TPSS gives YAlO₃ (yttrium monoaluminate) (space group R-3c, No. 167) a theoretical band gap of 5.14 eV.
GLLB-SC predicts that TaNbO₅ (tantalum niobium oxide) (space group Pm, No. 6) ([100] axis strained uniaxially by -2.25%) (remark: doubtful) has a mean electron effective mass of 0.71 m_e.
GGA-PBE gives CdZnW₂O₈ (cadmium zinc tungsten oxide) (space group P2, No. 3) (+1.6% [001] uniaxial strain, lateral dimensions fixed) a mean distance to the nearest neighbour of 1.911 Å, a shortest distance from W to its first shell of neighbours of 1.802 Å and a longest distance from W to its first shell of neighbours of 2.124 Å.
GGA-PBEsol predicts that CrTi₃ZrN₅ (chromium titanium zirconium nitride) (space group I4mm, No. 107) (biaxially strained by -2.4% in the (001) plane) has a net magnetic moment of 0.22 μB/atom.
PBE+U predicts that RbMn₇O₁₂ (rubidium manganese oxide) (space group Im-3, No. 204) has a largest spin moment on one atom of 3.980 μB.
HSE06@PBE predicts that HfZrO4 (space group P21/m) (-1.5% biaxial strain in the (010) plane, other dimensions held) has a theoretical smallest direct gap of 6.329 eV.
GGA-PBE gives KBBF (Be₂KBO₃F₂) (biaxially strained by -1.5% in the (0001) plane) a volume of 12.3 Å³/atom. Measurements on unstrained Be2KBO3F2 (R32) find a volume of 11.78 Å³/atom (diffraction).
DFT-LDA predicts that Sn₂ZrTiO₆ (tin zirconium titanium oxide) (space group Amm2, No. 38) has a theoretical band gap of 2.05 eV.
HSE06@PBE gives TlGeI₃ (space group Pm-3m, No. 221) a theoretical smallest direct gap of 0.584 eV.
GGA-PBEsol gives HfTi₂TaO₈ (hafnium titanium tantalum oxide) (space group Pm, No. 6) a formation energy of -3.10 eV/atom.
PET-OMat-S (machine-learned potential) predicts that GaMo₂C MAX phase (biaxially strained by +1.5% in the (0001) plane) has an energy relative to the unstrained cell of 4.545 meV/atom and a mean in-plane stress, positive in tension of 3.451 GPa.
GGA-PBEsol predicts that Pb₂Si₃C₃Sn₂ (space group R3m, No. 160) (under an applied pressure of 8 GPa) has a density of states within about 0.2 eV of the Fermi level of 0.263 states/eV per atom.
optB88-vdW predicts that intermetallic PtCd₂Zn (space group P4/mmm, No. 123) ([001] axis strained uniaxially by -1%) (remark: doubtful) has an energy relative to the unstrained cell of 0.741 meV/atom.
HSE06@PBE predicts that a nanosheet of SnS (tin(II) sulfide) (same cell size and shape as SnSe) has an ionization energy of 5.10 eV.
GGA-PBE gives Ge₃SSeTe (space group Cm, No. 8) (+2.4% [001] uniaxial strain, lateral dimensions fixed) a theoretical band gap of 0.23 eV.
GGA-PBEsol predicts that NbMo (space group Pm-3m) (remark: without LO-TO splitting) has a highest zone-center phonon frequency of 259 cm-1.
DFT-LDA predicts that alpha-nickel monosulfide has a lowest optical phonon at the zone centre (negative if imaginary) of 101.5 cm⁻¹.
GGA-PBE predicts that intermetallic ZrCo₂ (space group Fd-3m, No. 227) (same cell size and shape as TiCo₂) has a density of states at the Fermi level of 1.071 states/eV per atom.
PET-OMat-S+D3(BJ) (machine-learned potential) predicts that CdMnZnS₃ (cadmium manganese zinc sulfide) (space group Imm2, No. 44) (biaxially strained by +1.5% in the (001) plane) has a volume of 22.0 Å³/atom.
GGA-PBEsol predicts that VMnAs (vanadium manganese arsenide) (space group P4/nmm, No. 129) (+2.25% biaxial strain in (100), no Poisson relaxation) has a net magnetic moment of 0.89 μB/atom.
rev-vdW-DF2 predicts that SnMgGe₂O₄ (space group I4mm, No. 107) (under an applied pressure of 2 GPa) has a theoretical band gap of 0.91 eV.
PBE+U predicts that VO (space group R-3m) (+0.5% uniaxial strain along [0001]) has a largest spin moment on one atom of 2.509 μB, an energy relative to the unstrained cell of -0.003 meV/atom and a uniaxial stress, positive in tension of 0.848 GPa.
AM05 gives hedenbergite (FeCaSi₂O₆) (treated as non-magnetic) (remark: doubtful: it includes the strain energy of another functional's geometry) an energy relative to the ferromagnetic start of 1029 meV per Fe atom.
GW (G0W0 from PBE) predicts that BiNaSeTe (space group P3m1, No. 156) has a theoretical band gap of 1.14 eV.